DFT results

compound  symmetry  system  functional  remark  result  experiment
As3GaN4  P-4m2  -  rev-vdW-DF2  doubtful: it includes the strain energy of another functional's geometry  formation energy from the elements 0.63 eV per atom  -
BaS2 (barium sulfide)  #71  -  WC  -  theoretical direct band gap 1.293 eV  -
AlB2As3  I-4m2  -  r2SCAN  without LO-TO splitting  ω_max(Γ) 658 cm^-1  -
BaCaIn2AsP  #12  -  HSE06  doubtful  conduction-band effective mass 0.18 mₑ  -
NiSnF6 (nickel tin fluoride)  #148  -3% [0001] uniaxial strain  LDA  -  cell volume per atom 11.7 Å³ per atom  unstrained NiSnF6 (R-3): volume 13.18 Å³/atom (diffraction)
Ta-Nb-Mo compound TaNbMo  #74  -  PBEsol  -  aggregate compressional wave velocity V_P 5.216 km s⁻¹; polycrystalline shear wave velocity 2.530 km s⁻¹; elastic Debye temperature θ_D 326.8 K  -
ThSiSe  I4/mmm  -  HSE06  -  min. optical phonon freq. at Γ (imag. as negative) -243.5 cm^-1  -
La-Pt-Ga compound LaPtGa3  #42  -  HSE06  -  theoretical bandgap 0.00 eV  -
Pd-Ga compound PdGa  #62  cell parameters taken from PdSn  HSE06  -  N(E) within ~0.2 eV of E_F 0.380 states/eV per atom  -
Li-Ga compound Li2Ga  #63  +1% [010] uniaxial strain  PBEsol  -  theoretical bandgap 0.00 eV  -
Cd3Hg2S4Te  R3m  -  PET-MAD-S 1.6 (machine-learned potential)  -  bulk modulus B_0 53 GPa  -
MgNaAgSnS4  #82  +0.8% [001] uniaxial strain  r2SCAN  -  cell volume per atom 24.9 Å³ per atom  -
LiNbO3 (lithium niobium oxide)  #2  -  DD-r2SCANH  -  theoretical bandgap 6.27 eV  LiNbO3 (trigonal, R3c): band gap 4.0 eV
Al5As3Sb2  #160  -  PET-OMAD-S (machine-learned potential)  -  polycrystalline shear modulus in the Voigt-Reuss-Hill approximation 32.04 GPa; Hill-averaged Young's modulus 81.34 GPa; c11 104.5 GPa; c12 36.05 GPa; c13 32.83 GPa; c33 116.7 GPa  -
HfAs (hafnium arsenide)  #160  -  r2SCAN  doubtful  electron-phonon resistivity at 300 K 56.6 micro-ohm cm  -
Mg2C  Fm-3m  +0.75% biaxial strain in the (110) plane  r2SCAN  without LO-TO splitting  ω_max(Γ) 416 cm^-1  -
Ga5Al3Sb7As  #6  -  PET-OMAD-S (machine-learned potential)  -  formation energy from the elements -0.13 eV per atom  -
Ba3Mg3SbAs2H3  #146  -  PET-MAD-S 1.6 (machine-learned potential)  -  formation energy from the elements -0.96 eV per atom  -
wolframite-type NiMoO4  #13  -2.4% [100] uniaxial strain  PET-OMat-S (machine-learned potential)  not the ground state; without LO-TO splitting  ω_max(Γ) 813 cm^-1  unstrained NiMoO4 (P2/c): highest zone-centre phonon 852 cm⁻¹ (polycrystal, 295 K, Raman spectroscopy)
La-Au-Pd compound LaAuPd2  #160  cell parameters taken from LaAuCu2  r2SCAN  -  N(E) within ~0.2 eV of E_F 0.557 states/eV per atom; average Fermi velocity 3.844 10⁵ m/s  -
Ge3Pb3C2  #160  -  HSE06  -  theoretical bandgap 0.00 eV  -
ZnHfO3 (zinc hafnium oxide)  #161  cell parameters taken from ZnGeO3  LDA  -  theoretical direct band gap 4.158 eV  -
ZrVI6 (zirconium vanadium iodide)  #162  pressurized to 8 GPa  rVV10  not the ground state  net spin moment 0.31 μB per atom  -
RaN2 (radium nitride)  #15  -  HSEsol  -  theoretical bandgap 0.00 eV  -
SrCaMgPAs  Cmc21  -  PBEsol  -  conduction-band effective mass 0.32 mₑ  -
In2GaAlP3Bi  #8  -  PBEsol  without LO-TO splitting  ω_max(Γ) 378 cm^-1  -
Al4NP2As  #6  -  r2SCAN+rVV10  doubtful: the gap is so narrow that the bands may be inverted  hole eff. mass (directional harmonic avg.) 0.358 mₑ  -
ZnNb2B6  P6/mmm  -  HSE06  -  N(E) within ~0.2 eV of E_F 0.159 states/eV per atom; polycrystalline shear modulus in the Voigt-Reuss-Hill approximation 197.9 GPa; Hill-averaged Young's modulus 475.8 GPa; c11 588.8 GPa; c12 131.3 GPa; c13 125.4 GPa  -
β-TeO3  -  -1.5% [0001] uniaxial strain  r2SCAN  -  theoretical bandgap 2.03 eV  unstrained TeO3 (VF3-type rhombohedral (phase I, beta-TeO3), R-3c): band gap 3.25 eV (powder)
Pt-Mg-In compound PtMgIn  #216  -  WC  -  N(E) within ~0.4 eV of E_F 0.432 states/eV per atom  -
Zr-Ag compound Zr5Ag  #123  -  PBEsol  -  ab-plane ρ × λ 10.71 10⁻¹⁶ Ω m²; (ρλ)_c 17.27 10⁻¹⁶ Ω m²; ν (Hill average) 0.333; aggregate compressional wave velocity V_P 4.569 km s⁻¹; polycrystalline shear wave velocity 2.288 km s⁻¹; elastic Debye temperature θ_D 275.7 K  -
CdPSeO2  C2/m  -  HSE06+D3  -  first-shell ⟨d⟩ at the O site 1.527 angstrom  -